Calculated properties

MgGeN₂ (P3m1), under uniaxial strain of -1.5% in the [0001] direction by HSE06@PBE => calculated Eg 1.5 eV [experimental value: MgGeN2 (Pna21): band gap 4.28 eV (film, optical transmittance)]
CoPdSi₄ (R3̄m) by DFT (LDA) => average DOS within approximately ±0.4 eV of the Fermi level 0.243 states/eV per atom
karrooite (MgTi2O5) (Cmcm), +3% biaxial strain in the (001) plane, other dimensions held by PET-MAD-S 1.6 (machine-learned potential) => strain-induced change in total energy 25.31 meV/atom, average in-plane stress (tensile positive) 11.12 GPa
2H-SiC, under uniaxial strain of -1% in the [11̄00] direction by DFT-PBE => static dielectric constant κ 11 [experimental value: unstrained SiC (cubic): static permittivity 9.72 (298 K, from infrared)]
InGaPAs (P-4m2), -3.6% biaxial strain in the (110) plane, other dimensions held by DFT-PBE => average nearest-neighbour interatomic distance 2.442 Å, shortest center-to-vertex distance in the Ga coordination polyhedron 2.385 Å, largest Ga–ligand distance in the first coordination shell 2.432 Å
ZrMnAu (C2/m), -2% biaxial strain in the (010) plane by DFT-PBEsol => average DOS within approximately ±0.2 eV of the Fermi level 0.864 states/eV per atom, spin polarization P close to the Fermi level 0.97 %, maximum spin magnetic moment on a single atom 3.119 μ_B, strain-induced change in total energy 5.478 meV/atom, average in-plane stress (tensile positive) -2.171 GPa
GeF₂ (P2₁2₁2₁), -4.5% biaxial strain in (100), no Poisson relaxation by HSE06@PBE => calculated smallest direct gap 5.612 eV
KNbO3 (P4mm), -2.25% uniaxial strain along [110], other dimensions held by DFT-PBEsol (remark: doubtful) => reciprocal of the direction-averaged inverse hole effective mass 1.478 m₀